Computed values

Crystal	Space group	Method	Cell volume per atom [Å3/atom]	experiment
HfMoVC2	R3m	DFT (PBEsol)	11.8	-
Ca2AsI	R-3m	DFT (PBEsol)	29.9	volume = 31.10 Å³/atom (diffraction)